Calculated properties

formula, space group, system, functional, remark, result, observed
delafossite CuInO2, R-3m, -, RPBE, -, highest vibrational frequency at Γ including longitudinal-transverse optical splitting 639 cm⁻¹, -
matlockite-type lead fluorobromide, -, -, "rev-vdW-DF2, Reuss's bound, as under hydrostatic pressure", -, bulk modulus B 43 GPa, -
zinc-blende ZnSe, F-43m, -, rev-vdW-DF2, -, cell length a 5.698 angstrom, a = 5.66 Å (cF8)
zinc-blende indium antimonide, F-43m, using the r2SCAN-rVV10 relaxed structure, B3LYP, -, calculated band gap E_g 0.44 eV, "band gap 0.18 eV (zincblende, 298 K)"
Cs2AgBiBr6, Fm-3m, -, r2SCAN0, the highest polar mode's, ν_TO(Γ) 136 cm⁻¹, -
MgGa2S4, C2/c, -, revPBE, -, calculated lowest direct bandgap 1.98 eV, -
high-temperature monoclinic Bi2MoO6, -, -, DFT (PBE), -, formation energy per atom -1.62 eV/atom, -
tetragonal cerium dicarbide, I4/mmm, -, DFT (PBEsol), -, atomic volume 14.3 Å³/atom, volume 16.21 Å³/atom (diffraction)
hexagonal Mn3Sn, P6_3/mmc, -, PBE+D3, -, aggregate shear modulus 60.5 GPa; isotropic modulus of elasticity E 157 GPa; isotropic transverse contraction ratio 0.298; elastic constant C11 241 GPa; elastic constant C12 94.1 GPa; elastic constant C13 59.7 GPa, "C13 18.1 GPa (hexagonal kagome, antiferromagnetic, single crystal, 300 K, resonant ultrasound spectroscopy)"
hexagonal Hg3AsS4Br, P6_3mc, -, HSEsol, -, calculated band gap E_g 2.37 eV, "optical gap 2.43 eV (taken as an indirect gap, at room temperature, from a Tauc plot of absorption, on a single crystal)"
β-Na2S2, P63/mmc, -, r2SCAN+rVV10, -, calculated band gap E_g 1.58 eV, -
trigonal cesium nitrate, -, -, r2SCAN+rVV10, -, atomic volume 16.8 Å³/atom, volume 17.70 Å³/atom (diffraction)
zero-dimensional perovskite Cs4PbBr6, R-3c, -, hybrid DFT (HSE06), without LO-TO splitting, highest optical phonon frequency at Γ 120 cm⁻¹, "Cs4PbBr6 (R-3c): highest zone-centre phonon 126 cm⁻¹ (film, Raman spectroscopy)"
wolframite-type manganese tungstate, -, -, MS2, -, aggregate shear modulus 57.3 GPa; isotropic modulus of elasticity E 151 GPa; isotropic transverse contraction ratio 0.316; elastic constant C11 199 GPa; elastic constant C12 92.9 GPa; elastic constant C13 106 GPa, -
CuInTe2, I-42d, -, DFT (PBE), -, atomic volume 31.3 Å³/atom, volume 29.33 Å³/atom (diffraction)
Fe3Al2Si3O12, Ia-3d, -, PBE0, -, calculated band gap E_g 4.70 eV, -
antifluorite Na2S, Fm-3m, on the r2SCAN structure, AFQMC, "in a supercell of 12 atoms, carried to the infinite crystal by the RPA", atomic volume 23.2 Å³/atom, volume 23.39 Å³/atom (diffraction)
K2Zn(CN)4, Fd-3m, -, r2SCAN+rVV10, -, bulk modulus B 21 GPa, -
orthorhombic KNb3O8 (potassium triniobate), Cmcm, geometry optimized with r2SCAN, LC-ωPBE, -, calculated lowest direct bandgap 9.73 eV, -
HT-lithium cobalt oxide, -, -, "PBE+U, Reuss's bound, as under hydrostatic pressure", -, bulk modulus B 142 GPa, "bulk modulus 141 GPa (layered rhombohedral (O3), powder, 300 K, high-pressure synchrotron XRD)"
alpha-molybdenum disilicide, -, -, B3LYP, -, formation energy per atom -0.21 eV/atom, "formation enthalpy -131 kJ/mol, or -0.454 eV/atom (298 K, thermochemical tables)"
β-selenium tetrachloride, -, -, HSEsol, -, formation energy per atom -0.38 eV/atom, formation enthalpy -45.1 kcal/mol (298 K)
LaRu4P12, Im-3, -, vdW-DF-cx, -, elastic constant C33 311 GPa; elastic constant C44 105 GPa; elastic constant C66 105 GPa, -
orthorhombic PrPt, Pnma, -, RPBE, -, atomic volume 25.6 Å³/atom, -